With revPBE+D3, we obtain for Ta₅Ge₃ (I4/mcm, #140) an average volume per atom of 16.1 A^3/atom. Calculations on perovskite potassium trifluorocuprate(II) (I4/mcm, #140) with PET-OMat, harmonic, on a structure that the potential relaxed and DFT didn't (remark: without LO-TO splitting) yield a top zone-centre optical mode of 455 cm^-1. With r2SCAN+D4, we obtain for Ni2B (I4/mcm) a lattice parameter a of 4.912 Å and a c-axis lattice parameter of 4.199 Å. In the lab, Ni2B (I4/mcm) shows a = 4.991, c = 4.247 Å (XRD). Calculations on zircon-type lutetium(III) phosphate with B3LYP yield an average volume per atom of 11.8 A^3/atom. Experimentally, it has a volume of 11.44 Å³/atom (298 K, diffraction). With HSE06+D3, we obtain for La₃CuGeSe₇ (P6₃, #173) a lattice parameter a of 10.567 Å and a c-axis lattice parameter of 6.041 Å. In the lab, it shows a = 10.725 Å (hexagonal). With LAK, we obtain for CeNiC₂ (Amm2, #38) a μ_spin(Ce) of 0.87 μ_B. Measurements on CeNiC2 (Amm2) find an ordered moment of 0.25 μB (orthorhombic CeNiC2 type, for Ce, neutron diffraction). Calculations on hcp Y (P63/mmc) with HSE06+D3 yield an average volume per atom of 31.8 A^3/atom. In the lab, it shows a volume of 33.01 Å³/atom (diffraction). Calculations on CeIn₃ (Pm-3m, #221) with GGA-PBEsol yield a lattice parameter a of 4.624 Å. When it is measured, a = 4.689 Å (Cu3Au type).